First-principles data

When FeGe2 in P4_2/mnm is calculated with r2SCAN, the strong optical absorption onset E_onset at 10 μm⁻¹ is 1.622 eV, the R(589 nm) is 46.09 %, the index of refraction at 589 nm is 4.968, the extinction coefficient κ (λ = 589 nm) is 1.114, the index of refraction at 193 nm is 1.212 and the extinction coefficient κ (λ = 193 nm) is 2.498.
When the (010) CaZrO3 surface in Cmcm (film 20.7 angstroms in thickness) is calculated with HSE06, the ionisation energy is 3.81 eV.
We ran MACE-MPA-0 (machine-learned potential) on Lu3Sc3In2O in Fmm2 and found that its volume per atom is 22.0 A^3/atom.
When a Ti-for-Mo substitution (Ti_Mo) in VMo2CrN4 in P-6m2 (sublattice concentration 1/8) is calculated with HSE06, the substitutional energy is -2.43 eV.
When the (110) Ir4RhAl5 surface in P4/mmm (film 4.2 angstroms in thickness) is calculated with HSE06 (remark: doubtful: it includes the strain energy of another functional's geometry), the surface energy is 2.42 J/m^2.
When the (110) Ti2MoSb surface in P4/mmm (film 9.6 angstroms in thickness) is calculated with HSE06, the DOS within ~0.2 eV of E_F is 0.528 states/eV per atom.
We ran AM05 on Y6BiO12 in R-3 (remark: doubtful: a reported test of magnetic order or of stability may not show what is said of it) and found that its DOS within ~0.4 eV of E_F is 0.591 states/eV per atom.
When the (010) surface of Mg3Ga2Al in Ibam (7.1 Å film) is calculated with HSE06 (remark: doubtful: it includes the strain energy of another functional's geometry), the surface energy is 0.70 J/m^2.
We ran optB86b-vdW on the (110) AgZnGa surface in I4mm (film 12.2 angstroms in thickness) and found that its work function Φ is 4.38 eV.
When WMo3Se4Te4 in Cm is calculated with r2SCAN+D3(BJ)-ATM, the volume per atom is 23.1 A^3/atom.
When a two-dimensional structure of 1T-CaI2 (thickness 1 layer) is calculated with HSE06+D3, the electron band mass is 0.57 m_e.
When the (11-20) surface of Sc4InGaN2 in P-6m2 (6.4 Å film) is calculated with PBEsol, the DOS within ~0.2 eV of E_F is 0.765 states/eV per atom.
We ran PBEsol+D3 on a Bi-for-Te substitution (Bi_Te) (site 4 of 4) in Cd5HgS2Te4 in P3m1 (sublattice concentration 1/12) (remark: doubtful: it includes the strain energy of another functional's geometry) and found that its substitutional energy is 1.56 eV.
When wurtz-stannite Ag2CdSiS4 is calculated with BEEF-vdW, the calculated maximum bandgap in the neighbourhood of the Fermi energy is 1.230 eV and the calculated HOMO-LUMO energy gap ΔE_HL is 1.230 eV. In the lab, Ag2CdSiS4 (Pmn21) shows a band gap of 2.56 eV (powder, diffuse reflectance).
When a S-for-As substitution (S_As) in In3P2As in Pmm2 (sublattice concentration 1/4) is calculated with PBEsol (remark: doubtful), the substitutional energy is -0.12 eV.
We ran PBEsol on a Hg-for-Zn substitution (Hg_Zn) in ScPt6Zn in P4/mmm (sublattice concentration 1/4) and found that its substitutional energy is 1.44 eV.
We ran vdW-DF2 on a neutral Cu vacancy (next to 12 Cu) in Cu7In in Fm-3m (32-atom cell) and found that its DOS within ~0.4 eV of E_F is 0.305 states/eV per atom.
We ran SG4 on W4Ni9 in R-3m and found that its DOS within ~0.4 eV of E_F is 1.171 states/eV per atom.
We ran HISS on the (11-20) ordered Sr0.25Ca0.75Cu surface in P3m1 (film 6.2 angstroms in thickness) and found that its work function Φ is 3.18 eV.
When the (110) YIrGe surface in Pnma (film 5.4 angstroms in thickness) is calculated with r2SCAN, the surface energy is 1.76 J/m^2.
We ran PBEsol on the (100) ScHfCu surface in P4/nmm (film 6.3 angstroms in thickness) and found that its surface energy is 1.87 J/m^2.
When La4Cu3Bi8 in P-4m2 is calculated with N12, the DOS within ~0.4 eV of E_F is 0.451 states/eV per atom.
When the (0001) Co3PtNi3 surface in P6_3/m (film 10.2 angstroms in thickness) is calculated with r2SCAN+rVV10, the DOS within ~0.2 eV of E_F is 0.983 states/eV per atom, the spin polarization near the Fermi level is -67.68 % and the largest local magnetic moment (spin contribution) is 2.117 Bohr magnetons.
We ran r2SCAN on PtCoNi2B4 in Pm and found that its DOS within ~0.4 eV of E_F is 0.436 states/eV per atom.
When the (110) Sr2Ca surface in I4/mmm (film 5.8 angstroms in thickness) is calculated with r2SCAN+D4, the calculated VBM–CBM gap is 0.00 eV.
When the (11-20) LiRaFeF6 surface in P312 (film 10.6 angstroms in thickness) is calculated with HSE06, the mean nearest-neighbor separation is 1.968 Å, the z_max − z_min of the slab's atomic positions is 10.24 Å and the shortest interatomic distance is 1.763 Å.
We ran r2SCAN+rVV10 on a sheet of Mo2Se3Te in Pm (2 layers) and found that its DOS within ~0.2 eV of E_F is 0.146 states/eV per atom.
When the (100) surface of TiZnBi in I4/mmm (12.5 Å film) is calculated with r2SCAN+SOC, the DOS within ~0.2 eV of E_F is 0.744 states/eV per atom.
We ran HSE06 on a Cr-for-W substitution (Cr_W) in inverse trirutile WV2O6 (sublattice concentration 1/4) and found that its DOS within ~0.4 eV of E_F is 0.002 states/eV per atom, its total magnetization of the cell is 16 Bohr magnetons and its largest local magnetic moment (spin contribution) is 2.591 Bohr magnetons.
We ran PBEsol on ZrTi2SiO8 in Cmmm and found that its volume per atom is 10.2 A^3/atom.
When RhCu3Ga3 in P6_3/m is calculated with PBEsol, the DOS within ~0.4 eV of E_F is 0.361 states/eV per atom, the G_H is 34.50 GPa, the E_Hill is 96.22 GPa, the second-order elastic constant C11 is 170.7 GPa, the second-order elastic constant C12 is 140.1 GPa and the second-order elastic constant C13 is 124.6 GPa.
When a Fe-for-Ni substitution (Fe_Ni) (site 1 of 2) in CoPt3Ni2Si6 in P4mm (sublattice concentration 1/8) is calculated with r2SCAN, the substitutional energy is 0.64 eV.